Calculated properties

| Compound | Symmetry | Method | Remark | Result |
|---|---|---|---|---|
| orthorhombic BaPbAl4B4O14 | Amm2 | DFT (r2SCAN) | - | incompressibility 89 GPa |
| Ga2V4O9 | P-3c1 | hybrid DFT (HSE06) | - | mean atomic volume 9.9 Å3/atom |
| orthorhombic aluminium tantalate | Cmmm | DFT (r2SCAN) | - | enthalpy of formation -3.15 eV atom⁻¹ |
| Li3Cu(SO4)2·2H2O | P1 | an optimally tuned hybrid (PBE-based, with a spin-orbit correction) | - | excess of the minimum direct energy gap over Eg as predicted by the optimally tuned hybrid 0.06 eV |
| orthorhombic diruthenium trisilicide | Pbcn | r²SCAN, harmonic | - | minimum optical phonon frequency at q = 0 (r2SCAN, imaginary given as negative) 74 cm^-1; highest Γ-point phonon frequency without LO-TO splitting (r2SCAN) 512 cm^-1; lowest cell-doubling phonon frequency (r2SCAN, negative if imaginary) 57 cm^-1; largest imaginary phonon frequency (r2SCAN, given as negative, 0 if none) 0 cm^-1; highest frequency in the r²SCAN phonon dispersion 515 cm^-1; average phonon frequency ⟨ω⟩ calculated with r2SCAN 279 cm^-1 |
| tetragonal Ti5AlGeSi8 | I41/a | DFT (r2SCAN) | - | enthalpy of formation -0.53 eV atom⁻¹ |
| tetragonal Ti2TaBi(001) | P4/nmm | r²SCAN+rVV10 | - | surface formation energy 0.27 J/m^2 |
| tetragonal ScTiC2 | I41/amd | DFT (r2SCAN) | - | enthalpy of formation -0.60 eV atom⁻¹ |
| monoclinic HgZn4Ga16Ge3As24 | P2 | DFT (r2SCAN) | - | calculated density 5.44 g/cm^3; formation energy ΔEcp relative to the most competing phases 35 meV atom⁻¹; cohesion energy 3.09 eV atom⁻¹; density of states at the Fermi energy 0.18 per eV per atom |
| orthorhombic ordered Mg0.5Cd0.5Te | Pna21 | hybrid DFT (HSE06) | - | theoretical band gap Eg 2.49 eV |
| trigonal CsSc9Ir8Pt4Al5Te2 | P3m1 | DFT (r2SCAN) | the magnetic order is undecided | largest site-resolved magnetic moment 0.29 μ_B; net magnetization 0.02 T; Fermi-level spin polarization magnitude 37 %; energy change from FM to the most stable non-FM ordering 0.0 meV per magnetic atom |
| orthorhombic Ta3Si | Pnma | DFT (r2SCAN) | - | net magnetization 0.00 Bohr magnetons per atom |
| trigonal Li4CaLaSbTe2Se | P3m1 | G0W0 with spin-orbit coupling | - | theoretical band gap Eg 1.46 eV |
| cubic perovskite thallium magnesium trifluoride(100) | - | DD-RSH-CAM, as a correction to r²SCAN+rVV10 | - | E_vac − E_VBM (DD-RSH-CAM) 7.19 eV; EA (DD-RSH-CAM) 0.60 eV |
| monoclinic CsSc3Te5 | C2/m | r²SCAN+rVV10 | - | G-modulus 20 GPa; Young's modulus of elasticity 51 GPa |
| rhombohedral barium nickel trioxide | R-3m | r²SCAN+U | - | G-modulus 48 GPa; Young's modulus of elasticity 124 GPa |
| rhombohedral Rh4As3Se5 | R3 | DFT (r2SCAN) | - | mean atomic volume 17.9 Å3/atom |
| tetragonal Hf7Pt8Sn4Sb4 | I-4m2 | r²SCAN+rVV10 | - | incompressibility 144 GPa |
| rhombohedral GdLuO3 | R-3 | an estimate of Ce³⁺'s light (PBEsol ΔSCF and a learned potential's force constants, scaled to measurement) | - | estimated Ce³⁺ 5d→4f emission energy 2.73 eV |
| hexagonal La3Lu3MoSn2 | P-62m | DFT (r2SCAN) | - | calculated density 7.95 g/cm^3; formation energy ΔEcp relative to the most competing phases 39 meV atom⁻¹; cohesion energy 4.56 eV atom⁻¹; density of states at the Fermi energy 0.55 per eV per atom |
| Cs4Ag2VAsTe8 | P-1 | r²SCAN+rVV10 | - | enthalpy of formation -0.65 eV atom⁻¹ |
| monoclinic TlBiO2 | C2/c | DFT (r2SCAN) | - | calculated density 8.43 g/cm^3; formation energy ΔEcp relative to the most competing phases 20 meV atom⁻¹; cohesion energy 3.56 eV atom⁻¹ |
| orthorhombic Tl2MoO6 | Aea2 | DFT (r2SCAN) | - | calculated density 8.26 g/cm^3; formation energy ΔEcp relative to the most competing phases 40 meV atom⁻¹; cohesion energy 4.31 eV atom⁻¹ |
| tetragonal NaLi4Cu5Te5 | I-4 | r²SCAN+rVV10 | - | enthalpy of formation -0.58 eV atom⁻¹ |